LaRu4P12 (Im-3), -1.5% biaxial strain in the (001) plane, other dimensions held by GGA-PBE => density of electronic states g(E) within roughly 0.4 eV on either side of the Fermi level 0.172 states/eV per atom, E(ε) − E(0) 9.049 meV/atom, direction-averaged in-plane stress σip (positive for tension) -6.362 GPa
h-BN (P63/mmc), +1.2% uniaxial strain along [11-20] by rev-vdW-DF2 => unit cell dimension a 2.514 angstrom, lattice parameter c 6.589 angstrom, density 2.268 g/cm^3, mean NN distance 1.450 angstrom, smallest first-neighbour distance of boron 1.450 angstrom, first-shell B bond distance (max.) 1.460 angstrom [expt.: unstrained BN (h-BN, P63/mmc): a = 2.504, c = 6.66 Å (298 K, X-ray structural analysis); unstrained BN (hexagonal, P63/mmc): density = 2.2 g/cm³]
VNi2AlO6 (R3) by BLYP => largest local spin magnetic moment μ_spin 1.490 μ_B
khatyrkite (Al2Cu), at 9 GPa by EAM (force field) => cell volume per atom 13.9 Å3/atom [expt.: Al2Cu (I4/mcm) at ambient pressure: volume = 14.96 Å³/atom (diffraction)]
SrCaO2 (R-3m), at 4 GPa by GGA-PBE => cell volume per atom 15.2 Å3/atom
Ni3Zn3Ge2 (Pm), +1.5% biaxial strain in the (001) plane, other dimensions held by PET-OMat-S (machine-learned potential) => E(ε) − E(0) 4.736 meV/atom, direction-averaged in-plane stress σip (positive for tension) 3.730 GPa
Ge3N4 (I-43d) by GGA-PBE => calculated lowest direct bandgap 1.823 eV
cubic SrTiO3 by GGA-PBE => energy relative to the P63/mmc phase -37.51 meV/atom
Pb2SSe, 2D sheet by LAK (remark: doubtful) => electron affinity (EA) 2.51 eV
FeVO4 (Cmmm), at 15 GPa by GGA-PBEsol => unit cell dimension a 6.170 angstrom, b lattice parameter 6.194 angstrom, lattice parameter c 2.723 angstrom, density 5.450 g/cm^3, mean NN distance 1.839 angstrom, average distance from the Fe site to its 6 nearest neighbors 1.836 angstrom [expt.: FeVO4 (P-1) at ambient pressure: density = 3650 kg/m³]
MnC2N2S2, 2D sheet, on the lattice of CoC2N2S2 by DFT-LDA => mean NN distance 1.405 angstrom, thickness excluding van der Waals radii 2.837 angstrom, average distance from the Mn site to its 2 nearest neighbors 1.830 angstrom
PtCoNiAl (P4mm) by GGA-PBEsol => calculated electronic band gap 0.00 eV